| formula | space group | system | measured | method | remark | result |
|---|---|---|---|---|---|---|
| tetragonal ZrRhAl₅ | P4/mmm | - | - | r2SCAN meta-GGA | - | atomic volume 16.9 Å^3/atom |
| zinc-blende BP | F-43m | - | bulk modulus 174 GPa (zinc blende, powder, 300 K, XRD in diamond anvil cell) | DFT (PBEsol) | - | compression modulus 169 GPa |
| KMnSe2 | I-4m2 | on the lattice of KMnTe2 | - | DFT (PBEsol) | - | average nearest-neighbor distance ⟨dNN⟩ 2.779 angstrom; ⟨d⟩ from the Se site to its 2 NNs 2.454 angstrom |
| tetragonal FePt₂Ni | P4/mmm | - | - | PET-OMat-S (machine-learned potential) | - | lowest zone-centre optic mode frequency (negative when imaginary) 96.47 1/cm |
| monoclinic MgZnSi₂As₄ | Pc | - | - | DFT (PBEsol) | doubtful | me* 0.13 mₑ |
| tetragonal RuCu₃Al₄ | P4/mmm | - | - | HSE06 hybrid DFT | - | atomic volume 13.3 Å^3/atom |
| cubic CaSrGe | F-43m | - | - | DFT (PBEsol) | - | lowest zone-centre optic mode frequency (negative when imaginary) 134.6 1/cm; lattice thermal conductivity at 300 K, averaged over x, y and z 2.666 W m-1 K-1; average κL at 300 K (isotopically pure) 2.689 W m-1 K-1 |
| Hf₂SnN MAX phase | - | - | a = 3.31, c = 14.3 Å (MAX phase) | r2SCAN meta-GGA | - | ρ_calc 12.24 g/cc; average nearest-neighbor distance ⟨dNN⟩ 2.448 angstrom; a-axis lattice constant 3.252 angstrom; unit cell dimension c 14.51 angstrom; ⟨d⟩ from the Sn site to its 6 NNs 3.030 angstrom |
| tetragonal NbCoGa₂ | P4/mmm | -2% uniaxial deformation along [100] | - | DFT (PBEsol) | - | atomic volume 13.6 Å^3/atom |
| tetragonal AgHg₂AlTe₄ | I-42m | external pressure of 3 GPa | - | PET-OMat-S (machine-learned potential) | without LO-TO splitting | highest optical phonon frequency at Γ 312 1/cm |
| Ba2CaS3 | P-3m1 | - | - | DFT (PBEsol) | - | atomic volume 28.4 Å^3/atom |
| Ba2TiFeO6 | Fm-3m | - | - | r2SCAN meta-GGA | without LO-TO splitting | highest optical phonon frequency at Γ 673 1/cm |